compound & space group & system & theory & calculated band gap [eV] & measured \\
\hline
tetragonal LiOH (lithium hydroxide) & P4/nmm & [110] axis strained uniaxially by -2.4% & GW (G0W0 from PBE) & 7.48 & - \\
orthorhombic W$_{4}$Ag$_{3}$ & Fmm2 & - & vdW-DF-cx & 0.00 & - \\
hexagonal CrMoCN & P$\bar{6}$m2 & - & r²SCAN & 0.00 & - \\
orthorhombic Y$_{2}$Sc$_{3}$Al$_{2}$InN$_{8}$ & Pmm2 & +5.4% [100]/[010] shear strain & GGA-PBE & 0.62 & - \\
monoclinic HfPtS$_{4}$ & P2/m & +1.6% [001] uniaxial strain, lateral dimensions fixed & rev-vdW-DF2 & 0.68 & - \\
GeSi7 & P-43m & - & r2SCANh & 1.04 & - \\
orthorhombic Ge (germanium) & Cmcm & - & GGA-PBE & 0.18 & - \\
orthorhombic BaSrTi$_{2}$O$_{6}$ (BST50) & Pmm2 & - & GGA-PBE & 1.86 & Ba0.5Sr0.5TiO3 (alloy, Pm-3m): optical gap 3.96 eV (film) \\
half-Heusler ScPdSb & - & - & GW (G0W0 from PBE) & 0.47 & band gap 0.23 eV \\
ZrGe2Si3N8 & Pm & - & r2SCAN0 & 4.90 & - \\
Mo2WN3 & P-6m2 & on the lattice of Mo2CrN3 & DFT-LDA & 0.00 & - \\
monoclinic AgAuNi$_{4}$Sn$_{4}$ & Pm & - & vdW-DF2 & 0.00 & - \\
rhombohedral Na$_{2}$TaNbO$_{6}$ & R3 & (0001) plane strained biaxially by -1% & HSE06@PBE & 6.27 & - \\
Pb2SSe & P-4m2 & - & HSEsol & 0.75 & PbS0.5Se0.5 (alloy, Fm-3m): band gap 0.33 eV (300 K) \\
rhombohedral ordered Sn$_{0.2}$Si$_{0.8}$ & R3m & (0001) plane strained biaxially by +1.2% & HSE & 0.69 & - \\
orthorhombic NaLaZr$_{2}$O$_{6}$ & Imm2 & - & GGA-PBE & 3.77 & - \\
trigonal Ru$_{2}$Co & P$\bar{3}$m1 & - & RPBE & 0.00 & - \\
Cs2Tl2Br3Cl3 & Fmm2 & - & HSE06@PBE & 0.90 & - \\
trigonal HfSnS$_{2}$Se$_{2}$ & P3m1 & -2.25% [11$\bar{2}$0] uniaxial strain, lateral dimensions fixed & rVV10 & 0.41 & - \\
Pt$_{3}$Ge$_{5}$S$_{3}$Se$_{5}$ & - & 2D slab & HSEsol & 0.00 & - \\
B2 FeTi & - & - & WC & 0.00 & band gap 0 eV (CsCl type, a metal, no gap) \\
hexagonal PtO$_{2}$ (platinum dioxide) & P6$_{3}$mc & - & HSE06@PBE & 2.82 & PtO2 (P-3m1): band gap 1.8 eV (nanostructure, quoted from Jin et al.) \\
InGa2AlP4 & Pm & - & rSCAN & 1.59 & - \\
In4AlGaSb6 & P3m1 & -2.4% biaxial strain in the (0001) plane & DFT-LDA & 0.00 & - \\